First-principles data

- Ge2RhSr(110) (Cmcm, no. 63): DFT-r2SCAN work function φ 2.84 eV
- SbTa3(111) (Pm-3n, no. 223): DFT-r2SCAN work function φ 3.91 eV
- Fe4Nb4Si7(301) (I4/mmm, no. 139): DFT-r2SCAN work function φ 4.55 eV
- AlCu4Pr(100) (Cmmm, no. 65): DFT-r2SCAN work function φ 3.82 eV
- Sc2GaSn3 (I41/amd), (114) surface: DFT-r2SCAN work function φ 4.02 eV
- Pd2Y3Zn9(121) (Immm, no. 71): DFT-r2SCAN work function φ 3.97 eV
- Rh(110) (Fm-3m, no. 225): DFT-r2SCAN work function φ 4.49 eV; vs experiment: work function = 4.8 eV ((110) face)
- Sc5ZrN6 (C2/m), (131) surface: DFT-r2SCAN work function φ 2.42 eV
- Cu2InS3(100) (Fdd2, no. 43): r2SCAN+rVV10 work function φ 5.61 eV
- Ca5Cu2(100) (C2/c, no. 15): DFT-r2SCAN work function φ 2.70 eV
- ErUPt6 (P4/mmm), (112) surface: r2SCAN+rVV10 work function φ 4.56 eV
- LiMg3Ga3 (Cmcm), (114) surface: DFT-r2SCAN work function φ 3.84 eV
- Hf2N3Sc(10-13) (P-3m1, no. 164): DFT-r2SCAN work function φ 2.68 eV
- Au2BaSr2(10-11) (R-3, no. 148): DFT-r2SCAN work function φ 2.67 eV
- Ca3Pd2Zn9 (Immm), (123) surface: DFT-r2SCAN work function φ 3.59 eV
- GaLa4Te3(121) (P2/c, no. 13): DFT-r2SCAN work function φ 3.02 eV